When Cs2KCd2Br7 in I4/mmm is calculated with r2SCAN+rVV10, the calculated bandgap energy is 2.13 eV. When Ba2Mg12Si7 in P-6 is calculated with HSE06 hybrid DFT, the calculated bandgap energy is 0.18 eV. When K6AuCl5 in C2/m is calculated with HSE06 hybrid DFT, the calculated bandgap energy is 4.78 eV. When MgAlTiS4 in Imma is calculated with HSE06 hybrid DFT, the calculated bandgap energy is 1.70 eV. We ran HSE06 hybrid DFT on SrV6O11 in Cc and found that its calculated bandgap energy is 1.47 eV. When C12H10Cu2N4O8 in P21/c is calculated with HSE06 hybrid DFT, the calculated bandgap energy is 3.41 eV. When Zr3Ni3PdAs4 in Pm is calculated with HSE06 hybrid DFT, the calculated bandgap energy is 0.00 eV. When LiMnBr4 in P2/m is calculated with HSE06 hybrid DFT, the calculated bandgap energy is 0.34 eV. We ran HSE06 hybrid DFT on C13H12BrF3O2 in P21 and found that its calculated bandgap energy is 4.11 eV. When C8H8AgN3O3 in P-1 is calculated with r2SCAN+rVV10, the calculated bandgap energy is 2.79 eV. We ran HSE06 hybrid DFT on LuNbO4 in P2/c and found that its calculated bandgap energy is 4.97 eV. When C8H24N7Ta in C2/m is calculated with HSE06 hybrid DFT, the calculated bandgap energy is 3.08 eV. We ran HSE06 hybrid DFT on NaAgAl2Te4 in I-4 and found that its calculated bandgap energy is 2.43 eV. When RbNaAuH3 in P63/mmc is calculated with HSE06 hybrid DFT, the calculated bandgap energy is 2.81 eV. We ran HSE06 hybrid DFT on KIn3S5 in C2/m and found that its calculated bandgap energy is 2.43 eV. When CsPuBr6 in R-3m is calculated with HSE06 hybrid DFT, the calculated bandgap energy is 1.12 eV. When C11H14ClNO3S in P-1 is calculated with HSE06 hybrid DFT, the calculated bandgap energy is 4.93 eV. When CoCuGe in P4/nmm is calculated with HSE06 hybrid DFT, the calculated bandgap energy is 0.00 eV. When CsCaNpBr6 in P-31c is calculated with HSE06 hybrid DFT, the calculated bandgap energy is 3.80 eV. When Li3NbO4 (lithium orthoniobate) in Pmn21 is calculated with HSE06 hybrid DFT, the calculated bandgap energy is 6.95 eV. We ran HSE06 hybrid DFT on K2TiSi6O15 in P-1 and found that its calculated bandgap energy is 5.27 eV. We ran HSE06 hybrid DFT on BiMgTaO5 in Pbca and found that its calculated bandgap energy is 4.33 eV. We ran HSE06 hybrid DFT on Sc2RuSnC in P4/mmm and found that its calculated bandgap energy is 0.00 eV. We ran GW (G0W0@r2SCAN) on MoTe2 in P-6m2 and found that its calculated bandgap energy is 1.17 eV. Experimentally, MoTe2 (2H, P63/mmc) has a band gap of 0.88 eV (300 K, infrared measurement at ambient conditions). We ran HSE06 hybrid DFT on ReOBr4 in I4/m and found that its calculated bandgap energy is 0.49 eV. We ran r2SCAN+rVV10 on Na2CeCu2Te4 in C2/m and found that its calculated bandgap energy is 0.00 eV. We ran HSE06 hybrid DFT on SnS (tin monosulfide) in R3m and found that its calculated bandgap energy is 0.27 eV. Experiment gives SnS (phase not stated) a band gap of 1.1 eV (indirect, bulk). When Ce2Te4O11Cl2 in P-1 is calculated with r2SCAN meta-GGA, the calculated bandgap energy is 1.59 eV. When Mg2Pt3Ga5 in Cmc21 is calculated with r2SCAN meta-GGA, the calculated bandgap energy is 0.00 eV. We ran r2SCAN meta-GGA on Pd8Al2B in C2/m and found that its calculated bandgap energy is 0.00 eV. When MgNb2O6 (magnesium niobate) in P21/c is calculated with r2SCAN meta-GGA, the calculated bandgap energy is 3.46 eV. Experimentally, MgNb2O6 (Pbcn) has an optical gap of 4.2 eV (single crystal, 15 K, optical absorption edge). We ran HSE06 hybrid DFT on FeP4O12 in P-1 and found that its calculated bandgap energy is 2.05 eV.